Simulation summary

PBE predicts that VWO5 in Pmm2, no. 25 (biaxially strained by +4.5% in the (001) plane) has a lattice parameter along the a axis of 4.015 Å, a unit cell dimension b of 12.85 Å, a c of 3.790 Å, a crystal density of 5.349 g/cm^3, an average nearest-neighbor distance ⟨dNN⟩ of 1.858 Å and a d_min(V–first shell) of 1.656 Å.
r2SCAN+D3(BJ) gives Ba2AlTaO6 (barium aluminum tantalate) in Fm-3m, no. 225 (starting from the R-3 structure) a calculated lowest direct bandgap of 4.151 eV.
LDA gives TaWMo2Se8 in Cm, no. 8 a formation energy of -0.7 eV/atom.
PW91 predicts that AgTaO3 in Pm-3m has a volume per atom of 13 Å^3/atom. Measurements on AgTaO3 (R3c) find a volume of 12.10 Å³/atom (diffraction).
HSE06@PBE gives LiNbO2 (lithium niobite) in P63/mmc, no. 194 (biaxially strained by -0.5% in the (0001) plane) a calculated lowest direct bandgap of 2.417 eV.
SevenNet-l3i5 (machine-learned potential) predicts that In4GaP4As in Cm has a volume per atom of 26 Å^3/atom.
PBEsol predicts that GaAlN2 in P3m1, no. 156 (P3m1 ordering, 33% unlike pairs) has a volume per atom of 11 Å^3/atom.
PBEsol predicts that Li3TaO4 (lithium orthotantalate) in Pmn21, no. 31 ([001] axis strained uniaxially by +0.5%) has a volume per atom of 11 Å^3/atom. Measurements on unstrained Li3TaO4 (C2/c) find a volume of 9.39 Å³/atom (diffraction).
HSEsol gives PtPdSe4 in P21/c (+2% uniaxial strain along [001], other dimensions held) a calculated lowest direct bandgap of 1.286 eV.
MACE-MPA-0 (machine-learned potential) predicts that HfW3Mo2N6 in P-3m1, no. 164 has an elastic stiffness c44 of 183.3 GPa.
revPBE predicts that a nanosheet of WSeTe (+1.2% in-plane biaxial strain) has a calculated VBM–CBM gap of 1.2 eV.
PBEsol predicts that SiSn in Cm, no. 8 has a mean bond length between the Sn site and its 4 nearest neighbours of 2.684 Å.
PBE gives AgInSn in P3m1, no. 156 a volume per atom of 24 Å^3/atom.
PBE predicts that CuPt-ordered GaAlAs2 in R3m (+1.2% biaxial strain in the (0001) plane) has a strain along the (0001) plane normal of -0.527 %.
PBE gives CaZn2N2 in P-3m1, no. 164 a calculated VBM–CBM gap of 0.6 eV. As measured, CaZn2N2 (P-3m1) has a band gap of 1.9 eV (crystalline CaZn2N2, powder, 300 K, optical absorption).
GFN1-xTB (tight binding) gives GeSi2 in I-4m2 a bulk modulus of 80 GPa.
PBEsol predicts that α-tantalum hemicarbide (biaxially strained by +1% in the (0001) plane) has a strain along the (0001) plane normal of -0.557 %.
PBEsol gives InAu7O4 in C2/m, no. 12 a calculated VBM–CBM gap of 0.4 eV.
GW (G₀W₀@PBE) predicts that AlBN2 in P3m1, no. 156 (-3% (0001) biaxial strain, out-of-plane dimension fixed) has a calculated lowest direct bandgap of 6.145 eV.
PBE gives Ni2PBr in R3m, no. 160 a N(E) within ~0.2 eV of EF of 1.061 states/eV per atom, a mean Fermi velocity ⟨vF⟩ of 2.764 10⁵ m/s, a near-EF spin polarization of -33.18 % and a maximum atom-resolved spin moment of 0.403 Bohr magnetons.
GW (G₀W₀@PBE) gives zinc-blende gallium phosphide a calculated lowest direct bandgap of 2.664 eV. Experiment gives it a smallest direct gap of 2.9 eV (0 K).
MACE-MPA-0 (machine-learned potential) gives BaSrTi2O6 (BST50) in Fm-3m, no. 225 (biaxially strained by +1.2% in the (001) plane) a strain energy Es of 3.591 meV per atom and a ⟨σ∥⟩ (tension positive) of 3.686 GPa.
HSE06@PBE gives Ca2PI in R-3m, no. 166 (uniaxial strain ∥ [11-20]: +2.4%, transverse dimensions constant) a calculated lowest direct bandgap of 2.933 eV.
PBEsol predicts that Bi2FeAlO6 in R3, no. 146 (remark: not the ground state; doubtful) has a CBM effective mass of 3.84 mₑ.
PBE+U+D3(BJ)-ATM gives BaSc2ZrO6 in R32, no. 155 (remark: doubtful) a directional harmonic mean hole mass ⟨1/mh*⟩⁻¹ of 0.990 mₑ.
LDA predicts that SnReS3Se in P3m1, no. 156 (pressurized to 1 GPa) has a total magnetic moment per atom of 0.1 μ_B/atom.
PBEsol gives PtNi3Si4 in R3 (-4.5% biaxial strain in the (0001) plane, other dimensions held) an average nearest-neighbor distance ⟨dNN⟩ of 2.307 Å, a d_min(Pt–first shell) of 2.392 Å and a d_max from Pt to its first coordination shell of 2.741 Å.
PBE predicts that layered hexagonal aluminum nitride (starting from the P63/mmc structure) has a mean electronic dielectric constant ε∞ of 4.665, a n_avg (long-wavelength limit, mean over directions) of 2.160 and a ne − no of 0.113. When AlN (P63mc) is measured, the electronic permittivity is 4.6 and the refractive index is 2.2.
revPBE+D3(BJ) predicts that Cu3In2GaSe6 in P-4m2 (+1% biaxial strain in the (001) plane) has a volume per atom of 23 Å^3/atom.
PBEsol gives La2RuScO6 in P4/mmm, no. 123 (pressurized to 3 GPa) a N(E) within ~0.2 eV of EF of 0.339 states/eV per atom and a near-EF spin polarization of -19.12 %.
PBEsol predicts that LuIn2Ge in P4/mmm has a crystal density of 9.180 g/cm^3, an average nearest-neighbor distance ⟨dNN⟩ of 3.008 Å, a lattice parameter along the a axis of 4.254 Å, a c of 4.770 Å and a mean bond length between the Ge site and its 12 nearest neighbours of 3.133 Å.
PBE gives MnMgSe2 in R3m (remark: not the ground state) a total magnetic moment per atom of 1.2 μ_B/atom.